DFT results

SrZrO3 (space group Pnma) was studied in DFT (PBEsol) (remark: doubtful), where its hole mass (harmonic mean over directions) equals 3.627 m_e.

A neutral hydrogen interstitial (Hᵢ) in CoIr₂Mo (space group I4/mmm) (vs. pure elements, 32 atoms/cell) was studied in DFT (PBEsol), where its formation energy equals 0.1 eV.

The (112̄0) surface plane of YbCsS₂ (space group R3̄m) (7.9 Å thick) was studied in HSE12s (remark: 4f levels left out), where its theoretical smallest direct gap equals 3.380 eV.

Within r²SCAN+D3(BJ), a sheet of InGa5Se5S (space group Cm) (1 layer) is found to have an electron effective mass of 0.19 electron masses.

Titanium at the bismuth position (Ti_Bi) in MoBi₂O₆ (space group P4₂/mnm) (1 in every 8 substituted) was studied in hybrid DFT (HSE06) (remark: doubtful), where its theoretical widest gap near the Fermi level equals 1.035 eV. Measurements on undoped MoBi2O6 (orthorhombic gamma (Aurivillius), Pca21) find a band gap of 2.64 eV (powder, UV-visible diffuse reflectance).

Within DFT-LDA, a neutral vacancy on the gallium sublattice (V_Ga) (site 5 of 5) in Ga₅InN₅Sb (space group P3m1) (vs. pure elements, 36 atoms/cell) (remark: doubtful: it includes the strain energy of another functional's geometry) is found to have a formation energy of 5.8 eV.

Within AM05, Al₂CoFe (space group P4/mmm) (with +2.25% equibiaxial strain applied parallel to (001)) is found to have a density of states within about 0.4 eV of the Fermi level of 0.823 states/eV per atom, a spin polarisation near the Fermi level of -38.33 % and a largest spin moment on one atom of 0.584 μB.

A neutral calcium antisite on the palladium site (Ca_Pd) (site 1 of 3) in Ga₃Pd₄Ca₂Sb (space group P4̄m2) (simulation box of 30 atoms) was studied in DFT (PBEsol), where its density of states within about 0.4 eV of the Fermi level equals 0.452 states/eV per atom.

Within DFT (r2SCAN), the (001) surface of SrPtIn (space group P213) (14.0 Å film) is found to have a mean distance to the nearest neighbour of 2.775 Å, a distance between the film's outermost nuclei of 12.77 Å and a shortest distance between two atoms of 2.583 Å.

The (010) surface plane of RbCO₂ (space group Pbam) (5.6 Å thick) was studied in DFT (r2SCAN), where its mean distance to the nearest neighbour equals 1.640 Å, its distance between the film's outermost nuclei equals 4.225 Å and its shortest distance between two atoms equals 1.219 Å.

A 2D slab of V₂TiSe₆ (space group C2/m) (1 monolayer) was studied in HISS (remark: doubtful: this k-mesh is coarse for a metal), where its work function equals 6.2 eV.

Within DFT (r2SCAN), TiMo7 (space group R-3m) is found to have a lattice constant a of 8.898 Å and a lattice constant c of 10.93 Å.

Within DFT (r2SCAN), a neutral vacancy on the magnesium sublattice (V_Mg) in CuAg₅Mg₂ (space group Pbam) (simulation box of 32 atoms) is found to have a mean outward shift of the defect site's first shell of neighbours of -0.047 Å and a largest shift of a host atom of 0.231 Å.

The (110) surface plane of In₅Ti₄Sc (space group P4/mmm) (8.5 Å thick) was studied in hybrid DFT (HSE06), where its theoretical band gap equals 0.0 eV.

CoIrSc₂ (space group P4/mmm) was studied in DFT (r2SCAN), where its lattice constant a equals 4.519 Å and its lattice constant c equals 3.166 Å.

A (100) film of Hf2Si (about 10 Å thick) was studied in vdW-DF3-opt2, where its density of states within about 0.2 eV of the Fermi level equals 0.737 states/eV per atom.